Calculated properties

TPSS predicts that α-FeSO4 [Cmcm] has a net moment of 0.67 μB/atom.

revPBE predicts that trigonal ordered Ga$_{0.5}$Al$_{0.5}$N [#156] has a computed band gap of 2.99 eV.

DFT (LDA) gives tetragonal indium gallium antimonide (In$_{2}$GaSb$_{3}$) [#119] an energy of formation of -0.09 eV/atom.

DFT-r2SCAN predicts that a sheet of WSeTe (two layers, turned 180°, Te over Se) (remark: doubtful) has an ionization energy of 5.47 eV.

PET-OMAD-S (machine-learned potential) gives Y2GaN3 [P-3m1] a bulk modulus of 172 GPa.

MS2 gives ZrTaGe2 [Pmmm] (remark: doubtful: it includes the strain energy of another functional's geometry) an energy of formation of -0.38 eV/atom.

MACE-MPA-0 (machine-learned potential) gives trigonal ordered Al0.25In0.25Ga0.5Sb [P3m1] (1/1 superlattice) a shear modulus (Hill average) of 23.26 GPa, a Young's modulus (Hill average) of 59.86 GPa, an elastic constant C11 of 79.02 GPa, an elastic constant C12 of 35.17 GPa, an elastic constant C13 of 25.54 GPa and an elastic constant C33 of 91.09 GPa.

DFT-PBE gives chalcopyrite CuAlSe2 [I-42d] a volume of 22.2 Å³/atom. Experiment gives it a volume of 21.54 Å³/atom (diffraction).

DFT-PBE gives tetragonal CoNiSi$_{2}$Ge$_{2}$ [#123] ((2,2) superlattice) a density of 6.210 g/cm³, a mean distance to the nearest neighbour of 2.384 Å, a lattice constant a of 3.914 Å, a lattice constant c of 11.14 Å, a mean distance from Si to its 4 nearest neighbours of 2.346 Å and a mean distance from Ge to its 4 nearest neighbours of 2.460 Å.

DFT-PBE predicts that monoclinic rubidium silver yttrium fluoride (RbAgY$_{2}$F$_{8}$) [#10] ((1,1) superlattice) (remark: doubtful: it includes the strain energy of another functional's geometry) has an energy of formation of -3.39 eV/atom.

DFT-PBE gives orthorhombic Ta$_{3}$AsP$_{2}$ [#44] an energy of formation of -0.80 eV/atom.

DFT-PBE gives cubic silver lithium antimonide (AgLi$_{2}$Sb) [#225] (remark: doubtful: the cell's symmetry or starting geometry may have kept it from a lower structure) a volume of 17.8 Å³/atom. In experiments on AgLi2Sb (F-43m), the volume is 17.83 Å³/atom (diffraction).

PBE+D3(BJ) gives a sheet of Sb2Se2Te (two layers, parallel, Se over Se) a lattice constant a of 4.094 Å, a mean distance to the nearest neighbour of 2.908 Å, a height between the outermost atoms of 16.57 Å and a spacing of the two layers' centres of 9.611 Å.

DFT-PBE gives tetragonal Zr$_{2}$GeSiO$_{8}$ [#82] an energy of formation of -2.80 eV/atom.

r2SCAN+D3(BJ) predicts that a two-dimensional crystal of InGaSeTe (double layer, interlayer rotation 180°, Se at the Te top site) (remark: doubtful) has an ionization energy of 4.90 eV.

DFT-PBEsol gives orthorhombic NbSiCSn [#31] a density of states within about 0.4 eV of the Fermi level of 0.473 states/eV per atom.

r2SCAN+rVV10 predicts that VSnSe2S2 [P3m1] (2 + 2 superlattice) has a net moment of 0.17 μB/atom.

DFT (LDA) gives a two-dimensional crystal of BiSbTe$_{3}$ an electron affinity of 4.59 eV.

DFT (LDA) gives orthorhombic Ta-Ru-Rh-Co compound TaRuRhCo [#47] a density of states within about 0.4 eV of the Fermi level of 0.912 states/eV per atom.

revPBE gives a two-dimensional crystal of indium sulfide (InS) an ionization energy of 6.34 eV.

DFT-PBEsol gives WB4 [Immm] an energy of formation of -0.16 eV/atom.

DFT (LDA) gives trigonal ordered Cd$_{0.5}$Zn$_{0.5}$S [#156] a mean electron mass of 0.13 m_e.

PBE+D3(BJ) gives a two-dimensional crystal of ordered In$_{0.5}$Ga$_{0.5}$S (double layer, interlayer rotation 180°, S at the Ga top site) (remark: doubtful) an ionization energy of 5.79 eV.

DFT-PBEsol predicts that a two-dimensional crystal of tantalum selenide (TaSe$_{2}$) (bilayer, parallel stacking, Se over Se) has a work function of 5.46 eV.

PET-OMat-S (machine-learned potential) predicts that tetragonal HfVCN [#123] has an energy of formation of -0.96 eV/atom.

EAM (force field) predicts that TiAlW4 [Cmmm] (1 + 1 superlattice) has a bulk modulus of 175 GPa.

GLLB-SC predicts that tetragonal strontium sulfide (SrS$_{2}$) [#139] has a mean electron mass of 0.96 m_e.

DFT-PBE gives tetragonal Mn$_{6}$AgZnCN [#99] ((1,1) superlattice) (remark: doubtful: it includes the strain energy of another functional's geometry) an energy of formation of -0.01 eV/atom.

revPBE gives CsSnBrCl$_{2}$ perovskite [#123] (remark: doubtful: it includes the strain energy of another functional's geometry) an energy of formation of -1.35 eV/atom.

MACE-MPA-0 (machine-learned potential) gives monoclinic Hf$_{2}$Ti$_{2}$CN [#3] ((2,2) superlattice) a bulk modulus of 171 GPa.

optB86b-vdW predicts that CuAu-ordered In$_{0.5}$Ga$_{0.5}$Sb ((1,1) superlattice) has a computed band gap of 0.00 eV. Experimentally, In0.5Ga0.5Sb (alloy, F-43m) has a band gap of 0.34 eV.

PET-OMAD-S (machine-learned potential) predicts that orthorhombic niobium rhenium phosphide (NbReP$_{2}$) [#25] has an energy of formation of -0.69 eV/atom.